Computed values

GGA-PBEsol gives orthorhombic Sr2HfTe4 in No. 55 an atomic volume of 33.6 Å³ per atom.
MACE-MPA-0 (machine-learned potential) predicts that orthorhombic CoIn2 in No. 70 has an atomic volume of 18.4 Å³ per atom. Measurements on it find a volume of 18.46 Å³/atom (diffraction).
r²SCAN+rVV10 predicts that rhombohedral Mo2Mn3Co in No. 166 has an atomic volume of 11.9 Å³ per atom.
PET-OMAD-S+D3(BJ) (machine-learned potential) gives monoclinic ordered BiSbS0.5Te2.5 in No. 10 an atomic volume of 29.1 Å³ per atom.
GGA-PBEsol gives tetragonal Ti2Ni2GaBi in No. 122 an atomic volume of 16.4 Å³ per atom.
HSE predicts that trigonal BaSrAg6In in No. 156 has an atomic volume of 24.8 Å³ per atom.
PET-OMat-S (machine-learned potential) predicts that Nb4Ru5Co in C2/m has an atomic volume of 15.4 Å³ per atom.
HSE gives monoclinic MgZnGaPN4 in No. 7 an atomic volume of 10.8 Å³ per atom.
SevenNet-l3i5 (machine-learned potential) gives tetragonal VPd in No. 123 an atomic volume of 14.1 Å³ per atom.
PET-OMat-S (machine-learned potential) predicts that tetragonal ordered Mg0.2Hg0.4Zn0.4Te in No. 119 has an atomic volume of 33.4 Å³ per atom.
r²SCAN gives orthorhombic Y2Sc2Sb3Te in No. 65 an atomic volume of 27.9 Å³ per atom.
WC gives tetragonal ordered Sr0.5Ca0.5Co2N2 in No. 97 an atomic volume of 14.1 Å³ per atom.
SevenNet-l3i5 (machine-learned potential) gives Pt4Ni in C2/m an atomic volume of 14.8 Å³ per atom.
r²SCAN+D3(BJ) predicts that Au2Cl3F in C2 has an atomic volume of 22.4 Å³ per atom.
PET-OMat-S (machine-learned potential) predicts that monoclinic Co3Rh2PtNi2 in No. 8 has an atomic volume of 12.5 Å³ per atom.
GGA-PBEsol predicts that Hf3Co2Cu3 in P-62m has an atomic volume of 14.9 Å³ per atom.
GGA-PBEsol gives Hf4SiC2 in Cmcm an atomic volume of 15.1 Å³ per atom.
r²SCAN gives monoclinic SrIrCuO5 in No. 15 an atomic volume of 12.7 Å³ per atom.
PET-OMat-S (machine-learned potential) gives tetragonal HfPd2Ag in No. 123 an atomic volume of 17.2 Å³ per atom.
GGA-PBEsol gives tetragonal ZrIn2 in No. 141 an atomic volume of 21.5 Å³ per atom.
PET-OMat-S (machine-learned potential) predicts that cubic IrIn2 in No. 225 has an atomic volume of 22.1 Å³ per atom.
N12 predicts that tetragonal Hf2Fe2IrRhIn2 in No. 115 has an atomic volume of 15.6 Å³ per atom.
GGA-PBEsol gives tetragonal CaFeC in No. 129 an atomic volume of 15.6 Å³ per atom.
r²SCAN+rVV10 predicts that trigonal Sn3Ge4C in No. 156 has an atomic volume of 23.7 Å³ per atom.